UBiTe (space group P4/nmm), neutral H interstitial, 24-atom cell / DFT-PBEsol / largest shift of a host atom 0.183 Å
ordered InP0.5As0.5 (space group P4/mmm), (110) surface, 11.1 Å thick layer / PBEsol+D3(BJ) (remark: doubtful) / density of states within about 0.2 eV of the Fermi level 0.615 states/eV per atom
Sr2Sc2Bi2S (space group I4/mmm), (100) surface, 12.2 Å film / DFT (r2SCAN) / calculated band gap 0.0 eV
ordered W0.5Mo0.5Ge0.5Si1.5 (space group P4/mmm) / HISS / density of states within about 0.4 eV of the Fermi level 0.065 states/eV per atom
GaTaO4 (space group Pbcn), (010) surface, 11.6 Å thick layer / DFT-PBEsol / surface energy 1.2 J/m2
Cs2ThI6 (space group P-3m1), (0001) surface, 6.8 Å thick layer / hybrid DFT (HSE06) / calculated band gap 4.3 eV
Sr2CdSb2 (space group Cmc21), (010) surface, 8.8 Å thick layer / PET-OMAD-S (machine-learned potential) / surface energy 0.5 J/m2
RuIr (space group I41/amd), (110) surface, 5.4 Å thick layer / DFT (r2SCAN) / work function 4.8 eV
CdZn4O5 (space group I4/mmm) / DFT-PBEsol (remark: doubtful: it relaxed to a cell whose proportions differ from the given one's by over 8%) / calculated band gap 0.0 eV
Zr2PtSi2 (space group Immm), (100) surface, 7.6 Å thick layer / DFT (r2SCAN) / work function 4.1 eV
SrMnBi2 (space group C2), V_Mn^0 (site 2 of 2), cell size N_atoms = 32 / HISS (remark: doubtful) / calculated gap between filled and empty levels 0.021 eV / net spin moment of the cell 7 μB
MnPtGe (space group P-6m2), (11-20) surface, 6.4 Å thick layer / hybrid DFT (HSE06) (remark: doubtful: it includes the strain energy of another functional's geometry) / surface energy 1.2 J/m2
ordered AlAs0.5Sb0.5 (space group Pmc21) / DFT (LDA) / volume 25 Å³/atom
BaIrGeO6 (space group P312) / DFT-PBEsol (remark: not the ground state; doubtful) / lowest optical phonon at the zone centre (negative if imaginary) 85.37 cm⁻¹
ordered Si2Se0.75S0.25 (space group Cm) / BEEF-vdW / volume 24 Å³/atom
A15 Nb3Ir, Ge_Ir, sublattice concentration 1/8 / r²SCAN+SOC (remark: doubtful: it includes the strain energy of another functional's geometry) / substitution energy 0.8 eV
CaPd2Sn (space group P63/mmc), (10-10) surface, 11.8 Å thick layer / DFT-PBEsol / surface energy 1.3 J/m2
Cs2RbGaF6 (space group Fm-3m), (110) surface, 12.9 Å film / PET-OMat-S (machine-learned potential) / surface energy 0.3 J/m2
In3AlO6 (space group P-6m2) / HISS / calculated band gap 3.8 eV
H3CdSBr3 (space group P1) / rev-vdW-DF2 / volume 23 Å³/atom
NaCl-type LaTe / rev-vdW-DF2 / volume 34 Å³/atom [measured: volume = 32.91 Å³/atom (diffraction)]
BaNb2O6 (space group Pbam), Ge substituting for O (site 3 of 3), 8.33% Ge / DFT-PBEsol / calculated widest gap near the Fermi level 0.862 eV / calculated gap between filled and empty levels 0.000 eV [measured: undoped BaNb2O6 (C2221): band gap = 3.77 eV (powder, diffuse reflectance)]
LaY3Pd12 (space group P4/mmm) / r²SCAN+SOC / density of states within about 0.4 eV of the Fermi level 0.433 states/eV per atom
TaMo (space group I4/mmm), (110) surface, 4.8 Å film / DFT (r2SCAN) / density of states within about 0.2 eV of the Fermi level 0.995 states/eV per atom